DFT results

Bi1 Fe2 O6 Ru1 (space group No. 146)
functional: DFT-PBE
theoretical band gap Eg: 0.00 eV

ordered AlP0.25As0.75 (space group No. 215)
functional: GW (G0W0 from PBE)
theoretical band gap Eg: 1.89 eV

ordered Hf0.25Zr0.75 (space group No. 187)
functional: DFT-PBEsol
theoretical band gap Eg: 0.00 eV

Na4CuPdF8 (space group P-1), -1.6% biaxial strain in the (100) plane
functional: hybrid DFT (HSE06)
theoretical band gap Eg: 3.58 eV

ordered CdS0.5Se0.5 (space group No. 160)
functional: hybrid DFT (HSE06)
theoretical band gap Eg: 1.72 eV

Pb3 Se4 Sn1 (space group No. 65), (001) plane strained biaxially by +1.5%
functional: PBE0
theoretical band gap Eg: 0.00 eV

Al1 Hf1 (space group No. 187), +1% uniaxial deformation along [1-100]
functional: DFT-PBEsol
theoretical band gap Eg: 0.00 eV

Al1 In1 N3 Y1 (space group No. 107), P = 2.5 GPa
functional: PBE0@PBE
theoretical band gap Eg: 2.79 eV

α-Si3N4 (space group P31c), -1% biaxial strain in the (10-10) plane
functional: HSE06@PBE
theoretical band gap Eg: 6.03 eV
measured: unstrained Si3N4 (P31c): optical gap 5.6 eV (powder, diffuse reflectance edge)

Ir1 Nb1 O8 Ru2 (space group No. 44), P = 5 GPa
functional: DFT-PBE
theoretical band gap Eg: 0.00 eV

In3P2As (space group P3m1)
functional: HSE06@PBE
theoretical band gap Eg: 0.87 eV

O6 Pb1 Sr2 Ti1 (space group No. 87)
functional: HSEsol
theoretical band gap Eg: 3.14 eV